Calculated properties

compound & symmetry & case & theory & remark & result & expt. \\
\hline
V4AuO10 & C2/m & - & PBE+U & - & magnetic moment per atom 0.07 μB per atom & - \\
lithium strontium tantalum selenide Li$_{2}$SrTa$_{2}$Se$_{7}$ & I4/mmm, tetragonal & - & MACE-MPA-0 (machine-learned potential) & - & lowest optical phonon frequency at Γ (imaginary shown as negative) -71.52 1/cm & - \\
platinum iridium silicide PtIrSi & F$\bar{4}$3m, cubic & - & LAK & - & theoretical band gap 0.00 eV & - \\
vanadium tungsten oxide VWO$_{5}$ & Pmn2$_{1}$, orthorhombic & - & DFT-PBEsol & - & heat of formation -2.38 eV atom⁻¹ & - \\
TiSiC$_{2}$ & P6$_{3}$mc, hexagonal & +3% biaxial strain in the (0001) plane, other dimensions held & DFT-PBEsol & without LO-TO splitting & maximum zone-center phonon frequency (no LO-TO splitting) 754 1/cm & - \\
Ge2MoCrTe6 & - & sheet, -2% biaxial strain in its plane & DFT-PBE & - & density of states within about 0.2 eV of the Fermi energy 0.239 states/eV per atom; DOS spin polarization near E$_{F}$ 1.85 %; largest single-site spin moment (m$_{max}$) 3.096 μ_B; ΔE vs. the undeformed cell 7.287 meV/atom; avg. in-plane σ$_{2D}$ (tension > 0) -1.252 N/m & - \\
CsCl-type CoFe & - & - & DFT-PBE & without LO-TO splitting & maximum zone-center phonon frequency (no LO-TO splitting) 240 1/cm & - \\
ZrMo2O8 & C2/c & +3% biaxial strain in the (010) plane, other dimensions held & PET-OMat-S (machine-learned potential) & - & ΔE vs. the undeformed cell 17.75 meV/atom; avg. in-plane stress (+ = tension) 6.593 GPa & - \\
intermetallic Ce$_{2}$Pt$_{2}$CdPb & Cm, monoclinic & +1.5% biaxial strain in the (001) plane & DFT-PBE & - & largest single-site spin moment (m$_{max}$) 0.670 μ_B; ΔE vs. the undeformed cell 3.725 meV/atom; avg. in-plane stress (+ = tension) 1.607 GPa & - \\
CdMnS2 & Cm & -2.4% uniaxial strain along [010] & mBJ & - & largest single-site spin moment (m$_{max}$) 4.348 μ_B & - \\
vanadium tungsten nitride VWN$_{2}$ & P$\bar{6}$m2, hexagonal & - & DFT-PBEsol & - & density of states within about 0.4 eV of the Fermi energy 0.348 states/eV per atom & - \\
La$_{3}$Ag$_{3}$Si$_{2}$Ge & P$\bar{6}$, hexagonal & - & DFT-PBEsol & doubtful & density of states within about 0.2 eV of the Fermi energy 0.189 states/eV per atom & - \\
gallium aluminum arsenide GaAl$_{4}$As$_{5}$ & Imm2, orthorhombic & - & HSE06@PBE & - & theoretical smallest valence-to-conduction band gap at the same k-point 2.111 eV & - \\
B2 cobalt aluminide & - & at 12 GPa & DFT-PBEsol & - & density of states within about 0.2 eV of the Fermi energy 0.358 states/eV per atom; average Fermi velocity 3.175 10⁵ m/s; m.p. 2658 K & CoAl (Pm-3m) at ambient pressure: melting point 1630 °C (approximate) \\
scandium gold iron oxide ScAu$_{2}$FeO$_{4}$ & C2/m, monoclinic & +0.5% biaxial strain in the (001) plane & DFT-r2SCAN & - & V/N 13.2 A^3/atom & - \\
zinc tin oxide Zn$_{2}$Sn$_{3}$O$_{8}$ & C2/m, monoclinic & at 4.5 GPa & PET-OMat-S (machine-learned potential) & - & V/N 12.5 A^3/atom & - \\
iridium nickel silicide IrNi$_{3}$Si$_{8}$ & P4/mmm, tetragonal & - & MACE-MPA-0 (machine-learned potential) & - & V/N 14.0 A^3/atom & - \\
ilmenite-type ZnSnO3 & R-3 & - & DFT-PBE & - & energy difference ΔE with respect to the R3c phase 13.33 meV/atom & - \\
InGa$_{2}$PAs$_{2}$ & P3m1, trigonal & +3% uniaxial strain along [11-20] & DFT-PBE & - & V/N 25.0 A^3/atom & - \\
LiAgCrF6 & P-31c & - & PBE+U & - & heat of formation -2.48 eV atom⁻¹ & - \\
ZrSiC$_{2}$ & P6$_{3}$mc, hexagonal & - & DFT-PBEsol & - & m$_{e}$* 0.21 m_0 & - \\
spinel MnCr2S4 & Fd-3m & - & DFT (LDA) & not the ground state & largest single-site spin moment (m$_{max}$) 4.034 μ_B & ordered moment 4.7 μB (for Mn, at 4.2 K, by neutron diffraction) \\
HfTiSi$_{4}$N$_{8}$ & Pm, monoclinic & - & DFT-PBEsol & - & average distance from the Ti site to its 4 nearest neighbors 1.906 angstrom & - \\
Ti$_{3}$Pt$_{3}$GeSi$_{2}$ & P$\bar{6}$, hexagonal & - & DFT-PBE & - & mass per unit volume 10.32 g/cm^3; nearest-neighbor distance averaged over all atoms 2.520 angstrom; lattice parameter a 6.500 angstrom; c lattice constant 3.770 angstrom; average distance from the Pt site to its 12 nearest neighbors 2.791 angstrom & - \\